| crystal | space group | system | functional | remark | result | measured |
|---|---|---|---|---|---|---|
| zinc metasilicate ilmenite | - | under 5 GPa pressure | r2SCAN+D3(BJ) | - | static relative permittivity 11.3 | - |
| FeO (iron(II) oxide) | P42/mmc, no. 131 | - | r2SCAN | not the ground state; doubtful: the cell isn't fully relaxed | magnetization M 1.93 μB/atom | - |
| C49 titanium disilicide | - | uniaxially strained by +3% along [001] | r2SCAN | - | V/N 14.4 Å3/atom | unstrained TiSi2 (Fddd): volume 14.14 Å³/atom (diffraction) |
| ScGaAlN3 | P3m1, no. 156 | -0.75% biaxial strain parallel to (0001) | rSCAN | - | computed minimum vertical band gap 2.376 eV | - |
| Cu2Al3 | P-3m1, no. 164 | - | PBEsol | - | K_0 112 GPa | - |
| CrB-type vanadium monoboride | Cmcm, no. 63 | -1.2% biaxial strain parallel to (100) | HSE06 | - | V/N 8.6 Å3/atom | unstrained VB (Cmcm): volume 9.16 Å³/atom (295 K, diffraction) |
| fluorite-type lutetium dihydride | Fm-3m, no. 225 | - | PET-OMat-S (machine-learned potential) | - | frequency of the lowest Γ-point optical mode (negative values denote imaginary frequencies) 975.3 1/cm | - |
| IrPdGe4 | P4/mmm, no. 123 | - | MACE-MPA-0 (machine-learned potential) | - | C44 16.75 GPa; Poisson's ratio (Voigt–Reuss–Hill average) 0.435; isotropic aggregate V_P 3.882 km s⁻¹; transverse sound velocity v_t of the polycrystalline aggregate 1.316 km s⁻¹; Debye temperature from elastic wave velocities 169.7 K | - |
| CGe7 | P3m1, no. 156 | - | AM05 | - | density of states N(E) averaged over approximately E_F ± 0.2 eV 0.089 states/eV per atom | - |
| Nb2As | I4/mmm, no. 139 | - | r2SCAN | - | ΔH_f -0.51 eV/atom | - |
| RbLi2CuSe2 | I4mm, no. 107 | - | B3LYP | - | absorption edge at α = 10 μm⁻¹ 4.586 eV; power reflection coefficient at 589 nm 12.78 %; n(589 nm) 2.113; optical extinction coefficient at a wavelength of 589 nm 0.000; n(193 nm) 2.724; optical extinction coefficient at a wavelength of 193 nm 1.712 | - |
| LiICl2 | P63/mmc, no. 194 | - | r2SCAN | - | computed minimum vertical band gap 1.065 eV | - |